DFT (r2SCAN) run on IrLa₂MnN₄ [#11] finished: largest atomic magnetic moment = 2.25 μ_B, magnetic polarization J = 0.00 T, magnitude of the spin polarization at the Fermi level = 0.00 %, energy of the lowest non-ferromagnetic order relative to the ferromagnetic state = -7 meV per magnetic atom
r²SCAN+U+rVV10 run on Bi₂CoO₆Sn [#7] finished: largest atomic magnetic moment = 2.61 μ_B, magnetic polarization J = 0.00 T, energy of the lowest non-ferromagnetic order relative to the ferromagnetic state = -4 meV per magnetic atom
r²SCAN+U run on TiTaO4 [P21/c] (remark: the magnetic order is undecided) finished: largest atomic magnetic moment = 0.67 μ_B, magnetic polarization J = 0.15 T, energy of the lowest non-ferromagnetic order relative to the ferromagnetic state = 0.0 meV per magnetic atom
DFT (r2SCAN) run on LaCoGe [P4/nmm] finished: largest atomic magnetic moment = 1.48 μ_B, magnetic polarization J = 0.00 T, magnitude of the spin polarization at the Fermi level = 0.00 %, energy of the lowest non-ferromagnetic order relative to the ferromagnetic state = -33.6 meV per magnetic atom
r²SCAN+U run on Ga₃MnO₆ [#73] finished: largest atomic magnetic moment = 3.32 μ_B, magnetic polarization J = 0.00 T, energy of the lowest non-ferromagnetic order relative to the ferromagnetic state = -2 meV per magnetic atom
DFT (r2SCAN) run on FeK₄Te₃ [#62] finished: largest atomic magnetic moment = 3.32 μ_B, magnetic polarization J = 0.00 T, energy of the lowest non-ferromagnetic order relative to the ferromagnetic state = -5 meV per magnetic atom
DFT (r2SCAN) run on C₂Co₂LuY [#115] finished: largest atomic magnetic moment = 1.28 μ_B, magnetic polarization J = 0.00 T, magnitude of the spin polarization at the Fermi level = 0.00 %, energy of the lowest non-ferromagnetic order relative to the ferromagnetic state = -52 meV per magnetic atom
DFT (r2SCAN) run on Cu5MgO8 [P21/c] finished: largest atomic magnetic moment = 0.61 μ_B, magnetic polarization J = 0.00 T, energy of the lowest non-ferromagnetic order relative to the ferromagnetic state = -4 meV per magnetic atom
r²SCAN+rVV10 run on CoCuFeS₄Zn [#3] finished: largest atomic magnetic moment = 3.43 μ_B, magnetic polarization J = 0.00 T, energy of the lowest non-ferromagnetic order relative to the ferromagnetic state = -242 meV per magnetic atom
r²SCAN+rVV10 run on F₆K₄Mg₂NbO₆Os [#139] finished: largest atomic magnetic moment = 1.13 μ_B, magnetic polarization J = 0.00 T, energy of the lowest non-ferromagnetic order relative to the ferromagnetic state = -90 meV per magnetic atom
DFT (r2SCAN) run on Mn₂Pd₃V [#38] (remark: the magnetic order is undecided) finished: largest atomic magnetic moment = 3.98 μ_B, magnetic polarization J = 0.00 T, magnitude of the spin polarization at the Fermi level = 0.00 %
r²SCAN+U run on copper(II) oxysulfate [#12] finished: largest atomic magnetic moment = 0.70 μ_B, magnetic polarization J = 0.00 T, energy of the lowest non-ferromagnetic order relative to the ferromagnetic state = -6 meV per magnetic atom; vs experiment: ordered moment = 0.86 μB (monoclinic dolerophanite, for Cu, 1.5 K, neutron powder diffraction); CuS0.5O2.5 (alloy, C2/m): saturation moment per atom = 0.0575 μB (along b, 1.5 K, neutron diffraction)
r²SCAN+rVV10 run on Mn2Sc2S5 [C2/m] finished: largest atomic magnetic moment = 4.32 μ_B, magnetic polarization J = 0.00 T, energy of the lowest non-ferromagnetic order relative to the ferromagnetic state = -48.2 meV per magnetic atom
DFT (r2SCAN) run on NaO₅V₃ [#63] finished: largest atomic magnetic moment = 1.46 μ_B, magnetic polarization J = 0.00 T, energy of the lowest non-ferromagnetic order relative to the ferromagnetic state = -111 meV per magnetic atom
r²SCAN+rVV10 run on CoHf2Se6 [C2/m] finished: largest atomic magnetic moment = 0.16 μ_B, magnetic polarization J = 0.00 T, magnitude of the spin polarization at the Fermi level = 0.00 %, energy of the lowest non-ferromagnetic order relative to the ferromagnetic state = -6 meV per magnetic atom
DFT (r2SCAN) run on B₂Co₃Sc [#191] finished: largest atomic magnetic moment = 0.55 μ_B, magnetic polarization J = 0.00 T, magnitude of the spin polarization at the Fermi level = 0.00 %, energy of the lowest non-ferromagnetic order relative to the ferromagnetic state = -12 meV per magnetic atom
DFT (r2SCAN) run on Zr2RuO6 [P21/c] finished: largest atomic magnetic moment = 1.05 μ_B, energy of the lowest non-ferromagnetic order relative to the ferromagnetic state = -10 meV per magnetic atom
r²SCAN+rVV10 run on Mn₂Sc₂Se₅ [#160] (remark: the magnetic order is undecided) finished: largest atomic magnetic moment = 4.36 μ_B, magnetic polarization J = 0.07 T, energy of the lowest non-ferromagnetic order relative to the ferromagnetic state = -69 meV per magnetic atom
r²SCAN+U+rVV10 run on MoO₇V₂ [#4] (remark: the magnetic order is undecided) finished: largest atomic magnetic moment = 0.85 μ_B, magnetic polarization J = 0.17 T, energy of the lowest non-ferromagnetic order relative to the ferromagnetic state = 0.0 meV per magnetic atom
r²SCAN+rVV10 run on Co₃MnSe₄ [#10] (remark: the magnetic order is undecided) finished: largest atomic magnetic moment = 4.00 μ_B, magnetic polarization J = 0.36 T, magnitude of the spin polarization at the Fermi level = 98 %, energy of the lowest non-ferromagnetic order relative to the ferromagnetic state = -3 meV per magnetic atom
DFT (r2SCAN) run on La₅Mn₃N₈ [#63] finished: largest atomic magnetic moment = 2.95 μ_B, magnetic polarization J = 0.00 T, energy of the lowest non-ferromagnetic order relative to the ferromagnetic state = -169 meV per magnetic atom
DFT (r2SCAN) run on O₄RuZr [#10] finished: largest atomic magnetic moment = 1.00 μ_B, magnetic polarization J = 0.03 T, magnitude of the spin polarization at the Fermi level = 12 %
r²SCAN+U run on Cu₂La₂O₅ [#13] finished: largest atomic magnetic moment = 0.61 μ_B, magnetic polarization J = 0.00 T, energy of the lowest non-ferromagnetic order relative to the ferromagnetic state = -120 meV per magnetic atom
HSE06+D3 run on Br₂Co₂O₅Sr₃ [#5] finished: largest atomic magnetic moment = 2.81 μ_B, magnetic polarization J = 0.00 T, energy of the lowest non-ferromagnetic order relative to the ferromagnetic state = -150 meV per magnetic atom